Computed values

r2SCAN0 run on ilmenite-type BiNaO3 finished: cell parameter a = 5.520 Å, lattice constant c = 15.822 Å [experimental value: a = 5.56, c = 16.02 Å (diffraction)]
revPBE run on BaTe4O9 (C2/c, No. 15) finished: cell parameter a = 20.910 Å, lattice parameter b = 4.711 Å, lattice constant c = 23.755 Å, angle β between lattice vectors a and c = 112.15 degrees